At the DFT (PBE) level, Ga incorporated on the Cd sublattice in alpha-cadmium(II) sulfate (1 in 4) shows an energy of substitution of 1.2 eV.

At the DFT-LDA level, SnTi2S6 [P-3m1, no. 164] shows a theoretical HOMO-LUMO gap of 0.000 eV.

According to DFT (PBE), Cs3KAg2Bi2 [Pm, no. 6] has a calculated density of 5.059 g cm⁻³, a mean nearest-neighbour distance of 3.360 Å, an a-axis length of 7.023 Å, a lattice parameter b of 6.944 Å, a c-axis lattice parameter of 7.544 Å and an angle between the a and c axes of the conventional cell of 107.0 °.

According to DFT (PBEsol), TaRu [R-3m] has an average DOS within approximately ±0.2 eV of the Fermi level of 1.177 states/eV per atom and an average electron speed at the Fermi level of 4.323 10⁵ m/s.

According to DFT (PBE), a (100)-oriented surface of Hf3CN2 [C2/m, no. 12] (14.6 Å film) has a γ_surf of 3.4 J/m².

According to HSE06 hybrid DFT, VF2 [P42/mnm] has a theoretical band gap of 3.1 eV.

At the PBEsol+D3(BJ)+SOC level, an atomically thin sheet of SnSTe [P3m1, no. 156] (2 layers) shows an average DOS within approximately ±0.2 eV of the Fermi level of 0.337 states/eV per atom.

At the r²SCAN+rVV10 level, Br incorporated on the Se sublattice (site 2 of 2) in gamma-gallium monoselenide [R3m, no. 160] (under -1.5% of biaxial strain in the (0001) plane, 12.5% Br) shows a theoretical largest gap near EF of 0.848 eV and a theoretical HOMO-LUMO gap of 0.000 eV. In experiments on undoped GaSe (R3m), the band gap is 2.0 eV.

At the DFT (PBEsol) level, MnReSb8 [P1, no. 1] shows a volume of 26 Å³ per atom.

According to HSE06 hybrid DFT, a neutral P-on-As antisite in In4P2AsSb [Pm, no. 6] (32-atom cell) has a theoretical HOMO-LUMO gap of 0.068 eV.

At the PBE+D3 level, CsRb3Na2O6 [Pmm2, no. 25] shows a volume of 21 Å³ per atom.

At the DFT (PBEsol) level, a (111) slab of Au (gold) (about 13 Å thick, with W for the outermost Au) shows a mean nearest-neighbour distance of 2.637 Å, a thickness between the outermost atoms of 12.05 Å and a nearest-neighbour distance from a substitution site to the rest of the slab of 2.451 Å.